DFT results

Within optB88-vdW, Al2VSbO8 (P3m1) (1 + 1 superlattice) is found to have a calculated band gap of 2.73 eV.
Pt3SnPbTeS (R3m) (1 + 1 superlattice) was studied in PBEsol (remark: doubtful: it relaxed to a cell whose proportions differ from the given one's by over 8%), where its calculated band gap equals 0.00 eV.
TaC (P-62m) was studied in PBEsol, where its calculated band gap equals 0.00 eV.
Al2AsSb (R3m) was studied in PBE0, where its calculated band gap equals 1.88 eV.
A sheet of SnSe2 (two layers, parallel, Se over Se) was studied in HSE06@PBE, where its calculated band gap equals 1.27 eV.
ordered Hf0.5Zr0.5STe (Pm) was studied in PBE+D3(BJ), where its calculated band gap equals 0.00 eV.
Within LDA, an atomically thin sheet of tungsten diselenide (WSe2) is found to have a calculated band gap of 1.69 eV.
An atomically thin sheet of BiSSbTe2 was studied in HSE06@PBE, where its calculated band gap equals 1.24 eV.
Within r2SCAN+D3(BJ), an atomically thin sheet of AuInSe2 is found to have a calculated band gap of 0.00 eV.
Within PBE+D3(BJ), 1T-HfS2 (P-3m1) is found to have a calculated band gap of 0.86 eV. Measurements on it find a band gap of 2.0 eV (1T layered).
An atomically thin sheet of MoSTe was studied in HSE06, where its calculated band gap equals 1.69 eV.
Within vdW-DF2, ordered Hf0.5Ti0.5Si0.5Ge0.5 (Pmma) (2:2 superlattice) (remark: doubtful: it relaxed to a cell whose proportions differ from the given one's by over 8%) is found to have a calculated band gap of 0.00 eV.
B2 cesium bromide was studied in PBE0@PBE, where its calculated band gap equals 6.32 eV. Measurements on it find a band gap of 7.3 eV.
Within r2SCAN, ClCsI2Sn (Pmmm) is found to have a calculated band gap of 1.83 eV.
ordered Na0.5Li0.5Se (P63/mmc) was studied in HSE06@PBE, where its calculated band gap equals 1.19 eV.
IrNb3 (Pm-3n) was studied in LDA, where its calculated band gap equals 0.00 eV. Measurements on it find a band gap of 0 eV (A15, a metal, no gap).
Within LDA, GeS2Se2Zn2 (P-42m) (2:2 superlattice) is found to have a calculated band gap of 1.49 eV.
Within HSE06@PBE, an atomically thin sheet of gallium(II) sulfide (GaS) is found to have a calculated band gap of 3.34 eV.
Within GW (G0W0 from PBE), PdPtAs4 (P-1) (1 + 1 superlattice) (remark: doubtful: the k-points may have missed a band edge, or a crossing of bands) is found to have a calculated band gap of 0.74 eV.
ordered Ti3Al0.5In0.5C (P4/mmm) (1:1 superlattice) was studied in LDA, where its calculated band gap equals 0.00 eV.
Within LDA (VWN), CSeZr2 MAX phase (P63/mmc) is found to have a calculated band gap of 0.00 eV. Experiment gives it a band gap of 0 eV (211 MAX phase, hexagonal, metallic, no gap).
Within HSE06@PBE, an atomically thin sheet of indium monoselenide (InSe) (bilayer, 180° twist, Se above a hollow site) is found to have a calculated band gap of 1.55 eV.
An atomically thin sheet of Sb2Se2Te (2L, θ = 180°, Se atop Sb) was studied in PBE+D3(BJ), where its calculated band gap equals 0.39 eV.
ordered Sn0.5Ge0.5Se0.5S0.5 (Pm) (1:1 superlattice) was studied in HSE06 (remark: doubtful: the step to a band edge, which was taken from another method's bands, may not hold here), where its calculated band gap equals 0.21 eV.